Computed values

r2SCAN+rVV10 gives rhombohedral CsPt2Se3 (R-3m, No. 166) an incompressibility of 33 GPa.

Experimentally, UB12 (Fm-3m) has a bulk modulus of 249 GPa. DFT (r2SCAN) predicts that UB12 (Fm-3m) has an incompressibility of 234 GPa.

r2SCAN+rVV10 predicts that BaInSb (Pnma) has an incompressibility of 33 GPa.

DFT (r2SCAN) predicts that Ti3SbH (Pm-3m) has an incompressibility of 132 GPa.